Crystal & Symmetry & Case & Functional & Volume [Å³/atom] & experimental value \\
\hline
hexagonal NiSi (nickel monosilicide) & P63/mmc, no. 194 & - & BEEF-vdW & 15.7 & NiSi (Pnma): volume 12.10 Å³/atom (diffraction) \\
CdZnSSe & Pmm2 & +2.4% biaxial strain in the (001) plane & PBEsol & 23.8 & - \\
WV3Si3Ge & Pm & - & r2SCAN & 13.7 & - \\
orthorhombic CuRh2W & Fmmm, no. 69 & - & PET-MAD-S 1.6 (machine-learned potential) & 13.7 & - \\
wolframite-type indium orthoniobate & - & pressure: 2 GPa & PBEsol & 11.9 & InNbO4 (P2/c) at ambient pressure: volume 11.96 Å³/atom (diffraction) \\
hexagonal ZnLuLi & P-62m, no. 189 & - & r2SCAN+SOC & 19.9 & - \\
tetragonal Al2SbBi & P-4m2, no. 115 & - & HSE06 & 30.6 & - \\
orthorhombic Al3IrWTi & Amm2, no. 38 & - & r2SCAN & 14.8 & - \\
GeSiO4 & I41md & +1% uniaxial strain along [110] & rigid-ion Morse (force field) & 8.9 & - \\
cubic BN (boron nitride) & F-43m, no. 216 & ε_biax = +1% in the (111) plane & PBEsol & 6.0 & unstrained BN (F-43m): volume 5.91 Å³/atom (diffraction) \\
rhombohedral Al5AsSb4 & R3m, no. 160 & ε_biax = -0.8% in the (0001) plane & r2SCAN & 27.9 & - \\
orthorhombic TaInTlKSe4 & I222, no. 23 & - & PBEsol & 29.8 & - \\
orthorhombic Cd3MgS4 & Pmm2, no. 25 & - & r2SCAN & 24.7 & - \\
rhombohedral LaFBrI & R3m, no. 160 & - & r2SCAN+D3(BJ) & 29.2 & - \\
tetragonal Zn2SeS & P-4m2, no. 115 & 2/2 superlattice & PBEsol & 20.7 & - \\
orthorhombic Ga5InCa4Si2 & Imm2, no. 44 & - & r2SCAN & 23.1 & - \\
tetragonal Cu3PSe4 (copper selenophosphate) & I-42m, no. 121 & - & PBE0 & 20.7 & Cu3PSe4 (Pmn21): volume 20.39 Å³/atom (diffraction) \\
orthorhombic MoWV2Si4 & Pmm2, no. 25 & - & MACE-MPA-0 (machine-learned potential) & 13.8 & - \\
hexagonal AgNaF2 & P63/mmc, no. 194 & - & r2SCAN & 13.2 & - \\
trigonal Ga4P3Sb & P3m1, no. 156 & - & GFN1-xTB (tight binding) & 24.0 & - \\
Sr2CuO2Br & R-3m & - & PET-MAD-S 1.6+D3(BJ) (machine-learned potential) & 22.0 & volume 22.21 Å³/atom (diffraction) \\
SnHf2SiO8 & Immm & - & LDA & 10.9 & - \\
ZrHfZn4 & F-43m & - & r2SCAN+rVV10 & 16.1 & - \\
AlSI & C2/m & - & r2SCAN+rVV10 & 29.8 & - \\
TiPt2Se4Te2 & P-3m1 & -1% uniaxial strain along [11-20] & r2SCAN+D3(BJ) & 22.9 & - \\
trigonal Sn4HgCd3Se4 & P3m1, no. 156 & - & PBEsol & 25.2 & - \\
Nb2O5 & C2/m & - & PBEsol & 17.7 & volume 14.64 Å³/atom (diffraction) \\
rhombohedral elemental bismuth & - & +1.5% axial strain in the [1-100] direction & LDA & 33.9 & unstrained Bi (R-3m): volume 35.07 Å³/atom (78 K, diffraction) \\
hexagonal SnCu3 & P63/mmc, no. 194 & - & PBEsol & 13.8 & SnCu3 (Cmcm): volume 14.27 Å³/atom (293 K, diffraction) \\
cubic PbSn7 & P-43m, no. 215 & - & SG4 & 35.6 & - \\
cubic GaOsMoLi & F-43m, no. 216 & - & mBEEF & 13.4 & - \\
monoclinic Sr2P2O7 (distrontium diphosphate) & C2/m, no. 12 & - & MACE-MPA-0 (machine-learned potential) & 15.2 & Sr2P2O7 (Pna21): volume 14.42 Å³/atom (diffraction) \\